{"compound": "wakefieldite (YVO4)", "system": "under an applied pressure of 3 GPa", "method": "PBEsol", "remark": "without LO-TO splitting", "highest zone-center phonon [cm-1]": 918, "experimental value": "YVO4 (I41/amd) at ambient pressure: highest zone-centre phonon = 891.1 cm⁻¹ (Raman)"}